According to PET-OMAD-S (machine-learned potential), strontium calcium hafnium nitride (SrCaHf2N4) (space group P4mm) has an atomic volume of 15.9 Å3/atom.
According to HSE06, AlAsO4 (space group I-4) ((001) in-plane biaxial strain of +1%) has a unit-cell edge length a of 5.213 angstrom, a lattice parameter c of 7.554 angstrom, a ρ_calc of 2.684 g/cm^3, a mean nearest-neighbour distance of 1.687 angstrom, a distance from oxygen to the furthest atom in its first coordination sphere of 1.746 angstrom and an out-of-plane strain normal to (001) of -0.654 %. As measured, unstrained AlAsO4 (alarsite, P3121) has a density of 3.32 g/cm³.
At the SCAN+rVV10 level, moganite (SiO2) ((010) in-plane biaxial strain of +1%) shows an atomic volume of 12.4 Å3/atom. Experiment gives unstrained SiO2 (C2/c) a volume of 12.67 Å³/atom (298 K, diffraction).
At the MACE-MPA-0 (machine-learned potential) level, HfNiSi (space group I4/mmm) shows a heat of formation of -0.80 eV/atom.
At the r²SCAN+SOC level, intermetallic VCu3 (space group Pm-3m) shows a calculated bandgap of 0.00 eV.
According to HSE06, Cs2VI3F (space group Immm) (+2% uniaxial strain along [010]) has an atomic volume of 38.0 Å3/atom.
According to r2SCAN, SrCa3Ag (space group Pm-3m) (remark: doubtful) has an electronic DOS in a window of about ±0.2 eV centered on the Fermi energy of 1.095 states/eV per atom.
At the PBEsol level, MgZrRh (space group P4/nmm) shows an electron-phonon resistivity at 300 K of 23.5 μΩ·cm.
According to r²SCAN-L, calcium silver copper silicide (CaAgCuSi2) (space group I-4m2) (under 1.5 GPa) has an electronic DOS in a window of about ±0.2 eV centered on the Fermi energy of 0.281 states/eV per atom.
At the HISS level, intermetallic Ti3Ir2CoAl3 (space group P-62m) shows a magnetization M of 0.03 μ_B/atom.
At the LDA level, intermetallic MgCoGa (space group I4mm) shows an atomic volume of 13.7 Å3/atom.
At the r2SCAN level, beta-MoB (space group Cmcm) (-0.8% biaxial strain in the (001) plane) shows a unit-cell edge length a of 3.121 angstrom, a cell parameter along the b axis of 8.429 angstrom, a lattice parameter c of 3.100 angstrom, a ρ_calc of 8.696 g/cm^3, a mean nearest-neighbour distance of 2.082 angstrom and a smallest first-neighbour distance of boron of 1.851 angstrom. Experimentally, MoB (Cmcm) has a = 3.142, b = 8.496, c = 3.072 Å (on the paper's own axes). Experimentally, unstrained MoB (β, Cmcm) has a density of 8.4 g/cm³.
At the PBEsol level, yttrium scandium aluminum nitride (YScAlN3) (space group C2/m) (remark: doubtful: the gap is so narrow that the bands may be inverted) shows a hole effective mass (harmonic mean over directions) of 0.425 mₑ.
At the PBEsol level, RbAuClF2 (space group C2/m) shows an atomic volume of 24.3 Å3/atom.
At the PBEsol level, BaSF (space group C2/m) shows an atomic volume of 22.1 Å3/atom. When it is measured, the volume is 22.68 Å³/atom (293 K, diffraction).
According to PBEsol, Ba3Br5Cl (space group Amm2) has a calculated bandgap of 3.72 eV.